We ran r2SCAN+D3(BJ) on ilmenite-type NaNbO3 (space group R-3) and found that its lowest optical phonon at the zone centre (negative if imaginary) is 167.9 cm⁻¹, its mean electronic relative permittivity is 3.773, its long-wavelength refractive index (mean over directions) is 1.942 and its birefringence (extraordinary less ordinary index) is -0.385. We ran PBEsol+D4 on K₂CaH₃F (space group Immm, orthorhombic) (+1% biaxial strain in the (001) plane) and found that its volume is 19.0 Å³ per atom. When GeTe (space group R3̄m, rhombohedral) is calculated with PET-MAD-S 1.6 (machine-learned potential) (remark: doubtful: it includes the strain energy of another functional's geometry), the formation energy is -0.04 eV per atom. Experiment gives GeTe (R3m) a formation enthalpy of -7.8 kcal/mol (298 K). We ran DD-r2SCANH on Ga₂SeTe₂ (space group Cm, monoclinic) and found that its computed band gap is 2.12 eV. As measured, Ga2SeTe2 (defect zincblende with ordered vacancy planes, F-43m) has a band gap of 1.22 eV (optical transmission and reflectance). We ran PBEsol on Be₂Al₂Si₂P₅N (space group P1, triclinic) and found that its lowest optical phonon at the zone centre (negative if imaginary) is 116.7 cm⁻¹. When TaNbPt₂Pd₈ (space group C2/m, monoclinic) (+3% uniaxial strain along [100]) is calculated with LDA, the density of states within about 0.4 eV of the Fermi level is 0.661 states/eV per atom. When Ga₃Al₂Sb₅ (space group I4̄m2, tetragonal) is calculated with mTASK, the computed band gap is 1.28 eV. As measured, Al0.4Ga0.6Sb (alloy, F-43m) has a band gap of 1.16 eV (300 K, cast ingot, p-type 8.6e17 to 2.8e18 cm-3, optical). We ran r²SCAN on MoZn₃ (space group P4/mmm, tetragonal) and found that its resistivity times mean free path, ρλ (in the basal plane) is 8.438 10⁻¹⁶ Ω m² and its resistivity times mean free path, ρλ (along c) is 11.41 10⁻¹⁶ Ω m². We ran r²SCAN on Ge₂Si₂C (space group R3m, rhombohedral) (-1.2% biaxial strain in the (0001) plane) and found that its density of states within about 0.2 eV of the Fermi level is 0.117 states/eV per atom, its energy relative to the unstrained cell is 3.329 meV/atom and its mean in-plane stress, positive in tension is -2.522 GPa. We ran PBEsol on Cs₂K₃NaH₄Cl₂ (space group C2, monoclinic) and found that its bulk modulus is 13 GPa. We ran PBEsol on La₂IrPd (space group Amm2, orthorhombic) and found that its Poisson's ratio (Hill average) is 0.381, its longitudinal speed of sound in a polycrystal is 3.459 km/s, its transverse speed of sound in a polycrystal is 1.514 km/s and its elastic Debye temperature is 177.5 K. When Ta₄CoSi (space group I422, tetragonal) is calculated with MACE-MPA-0 (machine-learned potential), the lowest optical phonon at the zone centre (negative if imaginary) is 80.87 cm⁻¹. We ran PBEsol on Li₄Ta₃NbO₁₂ (space group Im3̄m, cubic) and found that its Poisson's ratio (Hill average) is 0.279, its longitudinal speed of sound in a polycrystal is 7.697 km/s, its transverse speed of sound in a polycrystal is 4.260 km/s and its elastic Debye temperature is 615.1 K. When Mg₂SnZn₂Te₅ (space group Imm2, orthorhombic) is calculated with DSH, the computed band gap is 1.67 eV. We ran MACE-MPA-0 (machine-learned potential) on Hg6SSe2Te3 (space group Pm) and found that its bulk modulus is 37 GPa. We ran PBEsol on Ta₆C₅ (space group C2/m, monoclinic) (+2% biaxial strain in the (001) plane, other dimensions held) and found that its lowest optical phonon at the zone centre (negative if imaginary) is 112.9 cm⁻¹. When LiGaS₂ (space group I4̄2d, tetragonal) is calculated with optB88-vdW, the mean electron effective mass is 0.34 electron masses. We ran PBEsol on In₂Ga₂Al₃P₇ (space group R3m, rhombohedral) and found that its volume is 21.7 Å³ per atom. We ran HSE06 on wolframite-type ScTaO₄ (space group P2/c, monoclinic) (-1% uniaxial strain along [010]) and found that its computed smallest direct gap is 5.826 eV, its energy relative to the unstrained cell is 0.672 meV/atom and its uniaxial stress, positive in tension is -1.853 GPa. When SnF₄ (space group I4̄3m, cubic) (at 6 GPa) is calculated with PBEsol0, the computed smallest direct gap is 4.380 eV. When ScIr₂Ga (space group Fm3̄m, cubic) (-1% biaxial strain in the (110) plane) is calculated with SevenNet-l3i5 (machine-learned potential), the energy relative to the unstrained cell is 2.584 meV/atom and the mean in-plane stress, positive in tension is -2.746 GPa. When Ca₄TeSe₃ (space group R3̄m, rhombohedral) is calculated with r²SCAN, the static dielectric constant is 11.4. We ran rMS-RPBEl on Cs₂La₂SSe₃ (space group P3m1, trigonal) (+1.5% biaxial strain in the (0001) plane) and found that its energy relative to the unstrained cell is 3.151 meV/atom and its mean in-plane stress, positive in tension is 0.963 GPa. When B₅As₂Sb₃ (space group Imm2, orthorhombic) is calculated with PET-OMat-S (machine-learned potential), the bulk modulus is 106 GPa.